DFT results

Crystal	Symmetry	Case	Theory	Remark	V/N [Å3/atom]	observed
Cs4Cu2AuAg	Pmm2	-	PBEsol	-	38.3	-
hexagonal As1 Ca3 Na3 Sb2	P-62m, #189	-	rVV10	-	27.7	-
rhombohedral Bi2Te3	-	-2.4% uniaxial strain along [1-100]	GFN1-xTB (tight binding)	-	30.1	unstrained Bi2Te3 (R-3m): volume 33.95 Å³/atom (diffraction)
tetragonal F4 Li2 Zn1	I4/mmm, #139	-	r2SCAN	-	11.8	-
trigonal C3 Si2 Ti1	P3m1, #156	at 15 GPa	r2SCAN	-	10.5	-
rhombohedral Hf1 S6 Zr2	R-3, #148	-	rVV10	-	23.0	-
cubic Mg1 Te1	Fm-3m, #225	-	r2SCAN	-	26.3	Mg1 Te1 (P63mc): volume 33.00 Å³/atom (diffraction)
tetragonal Hf2 Rh3 Ti1	P4/mmm, #123	-	r²SCAN+SOC	-	16.3	-
orthorhombic Al1 Co1 Cu1 Zn1	Cmm2, #35	-	SevenNet-0 (machine-learned potential)	doubtful: it relaxed to a cell whose proportions differ from the given one's by over 8%	12.5	-
Cd4MgTe5	R3m	-	r2SCAN	-	35.0	-
orthorhombic Au1 Mg1 Sr2	Amm2, #38	-	r2SCAN	-	33.7	-
monoclinic B1 F2	P21/c, #14	at 1 GPa	PET-OMAD-S+D3(BJ) (machine-learned potential)	doubtful: it relaxed to a cell whose proportions differ from the given one's by over 8%	12.4	B1 F2 (P21/c) at ambient pressure: volume 14.07 Å³/atom (diffraction)